Simulation summary

r²SCAN+rVV10 gives C22H18Cl2N2Pd (space group P-1) a V/N of 10 Å³ per atom. When it is measured, the volume is 10.53 Å³/atom (200 K, diffraction).
DFT (r2SCAN) predicts that Ag1 Li1 Pu2 S4 (space group P2/m) has a b-axis hole mass mh,b of 0.25 mₑ, a hole effective mass mh* at 2° to the [101] axis of 0.59 mₑ and a hole effective mass mh* at 7° to the [10−1] axis of 9.2 mₑ.